Simulation summary

compound, symmetry, case, method, Curie temperature by linear response [K], expt.
shandite-type Sn2Co3S2, -, transition: Curie, "r2SCAN linear response, Monte Carlo", 102, Curie temperature = 172 K (rhombohedral)
Co2FeSi, Fm-3m, transition: Curie, "r2SCAN linear response, Monte Carlo", 1583, "Curie temperature = 1100 K (by vibrating-sample magnetometry, on a polycrystal)"